Calculated properties

With DFT-HSE06, we obtain for InP ((110)-plane biaxial strain: +2.4%) a calculated band gap of 0.71 eV. In the lab, unstrained InP (cubic (-43m), F-43m) shows a band gap of 1.35 eV.
With DFT (LDA), we obtain for rhombohedral SnSi₇C₈ (R3m) a calculated band gap of 0.56 eV.
With DFT (LDA), we obtain for monoclinic Zr₅CN₄ (C2/m) a calculated band gap of 0.00 eV.
With DFT-r2SCAN, we obtain for orthorhombic Sr₂HfPbO₆ (Amm2) a calculated band gap of 1.16 eV.
With HSE06@PBE, we obtain for rhombohedral GaAlO₃ (R-3) (under 3 GPa) a calculated band gap of 6.02 eV. In the lab, GaAlO3 (alloy, R-3c) shows a band gap of 6.45 eV (film, XPS energy-loss onset).
With DFT (LDA), we obtain for rhombohedral Ni₄AgCuSn₂ (R-3m) (+1.6% equibiaxial strain in (0001), other strain components zero) a calculated band gap of 0.00 eV.
Calculations on trigonal MgZn₇S₆Se₂ (P3m1) ((0001)-plane biaxial strain: +3%) with DFT-HSE06 yield a calculated band gap of 2.73 eV.
With LAK, we obtain for tetragonal TaRe (P4/nmm) a calculated band gap of 0.00 eV.
Calculations on Mg2TiO4 (P4122) with PBE0 yield a calculated band gap of 5.99 eV.
Calculations on orthorhombic Cs₂TaNbO₆ (Pmm2) ((001)-plane biaxial strain: -3.6%) with DFT-PBE yield a calculated band gap of 1.95 eV.
With r2SCAN0, we obtain for SbScSe2Te (R3m) (on the lattice of SbGaSe2Te) a calculated band gap of 1.04 eV.
With DFT-PBE, we obtain for rhombohedral InGa₄Bi₅ (R3m) a calculated band gap of 0.00 eV.
With DFT-r2SCAN, we obtain for rhombohedral HfZr₄O₁₀ (R-3m) (under 15 GPa) a calculated band gap of 4.07 eV.
With rSCAN, we obtain for KCoF3 (P4/mmm) (at 1.5 GPa) a calculated band gap of 0.00 eV.
With DFT-HSE06, we obtain for trigonal SiSe₂ (P-3m1) a calculated band gap of 1.01 eV. In experiments on SiSe2 (phase not stated), the band gap is 2.4 eV.
Calculations on a two-dimensional structure of HfS₂ with DFT-HSE06 yield a calculated band gap of 2.13 eV.
With optB88-vdW, we obtain for Ga3AlO6 (R3) (-1.2% uniaxial strain along [1-100]) a calculated band gap of 3.37 eV. In the lab, Al0.5Ga1.5O3 (alloy, monoclinic beta, C2/m) shows a band gap of 5.15 eV (film, XPS energy loss onset).
Calculations on orthorhombic Ge₂SiN₄ (Imma) (initial structure: Imma, form 1) with HSE06@PBE yield a calculated band gap of 3.55 eV.
Calculations on rhombohedral NaLiTa₂O₆ (R3) ((10-10)-plane biaxial strain: -2%) with AM05 yield a calculated band gap of 3.18 eV.
Calculations on trigonal Cd₂AsCl (P3m1) ((0001)-plane biaxial strain: +2.4%) with DFT-r2SCAN yield a calculated band gap of 0.00 eV.
Calculations on monoclinic AlIn₂GaN₄ (Cm) (sheared by +0.75% between the [010] and [100] axes) with PBE0@PBE yield a calculated band gap of 2.33 eV.
Calculations on tetragonal CaCrO₄ (I4₁/amd) with DFT-HSE06 yield a calculated band gap of 3.60 eV.
With HSE06@PBE, we obtain for monoclinic AlTaO₄ (C2/m) (+4.5% [010] uniaxial strain) a calculated band gap of 5.82 eV.
Calculations on trigonal RuIrCo (P3m1) ((0001)-plane biaxial strain: -2.25%) with DFT-PBEsol yield a calculated band gap of 0.00 eV.